DFT results

formula  space group  case  functional  remark  largest spin moment on one atom [μB]  measured
delafossite AgCrO2  R-3m  (10-10) surface, 4.4 Å film  optB88-vdW  not the ground state  3.839  -
FeNiHf2O6  R3  -  GGA-PBEsol  -  3.663  -
EuS (europium sulfide)  Fm-3m, cubic  -  GGA-PBEsol  -  6.534  -
MnNiTi2O6 (manganese nickel titanium oxide)  R3, rhombohedral  -  GGA-PBE  not the ground state  4.159  -
CoTiO3  R-3  (0001) surface, 14.0 Å film  r²SCAN  -  2.530  -
KMgP (potassium magnesium phosphide)  Cmme, orthorhombic  neutral Cu at an interstitial site (Cu_i), under -4.5% of biaxial strain in the (110) plane (on the ordered crystal's own axes), 24-atom cell  AM05  -  0.219  -
AgCrS2 (silver chromium sulfide)  R3m, rhombohedral  under -2% of biaxial strain in the (0001) plane  LAK  -  2.973  unstrained AgCrS2 (R3m): ordered moment 2.66 μB (for Cr, 1.5 K, neutron powder diffraction)
Ge2SiC  R3m  Mn substituting for Si, 1 in 7  LDA  doubtful  1.929  -
ordered Sn0.25Ge0.25Si0.5O2  Cmmm, orthorhombic  Ge-site Bi (BiGe), 1 in 4  GGA-PBEsol  -  0.204  -
Bi2ScFeO6 (bismuth scandium iron oxide)  R3, rhombohedral  -  GGA-PBEsol  -  3.938  -
La2FeAlO6 (lanthanum iron aluminum oxide)  R-3, rhombohedral  -  HSEsol  not the ground state  4.041  -
NiBr2 (nickel bromide)  R-3m, rhombohedral  -  LDA  -  1.304  ordered moment 2 μB (for Ni)
Pb2NiWO6 (lead nickel tungsten oxide)  Fm-3m, cubic  -  WC  -  1.601  -
Hf3Fe3Pb2Ge (hafnium iron lead germanide)  P-6, hexagonal  -  MS2  -  1.752  -
orthorhombic CrO3Y  -  (100) surface plane, 5.5 Å film  GGA-PBEsol  not the ground state  2.191  -
rutile-type F2V  -  under +0.5% of biaxial strain in the (001) plane  PW91  -  2.725  -
double perovskite CuO6Sr2W  -  -  TPSS  -  0.643  ordered moment 0.57 μB (for Cu, at 3 K, by neutron diffraction, on a powder)
ordered PbBiFeZr0.5Ti0.5O6  C2, monoclinic  -  GGA-PBEsol  not the ground state  3.883  -
ordered Sn0.5Ge0.5O2  P2_1/c, monoclinic  Sn-site In (InSn), 25% In  SCAN  -  0.152  -
S3SeVW  P3m1, trigonal  Se-site Bi (Bi_Se), 1 in 4  PBE+D3(BJ)  -  0.298  -
Mg4CdCuO6 (magnesium cadmium copper oxide)  P2/m, monoclinic  neutral vacancy on the O sublattice (VO) (site 4 of 4), 24-atom cell  LDA  -  0.001  -
Ti2TaVO8 (titanium tantalum vanadium oxide)  P1, triclinic  -  LDA+U  -  1.797  -
VO2 (vanadium oxide)  Pnma, orthorhombic  (001) surface plane, 4.2 Å film  GGA-PBEsol  -  1.058  -
S4Se4SnTi2V  -  2D sheet  HSE06  -  1.205  -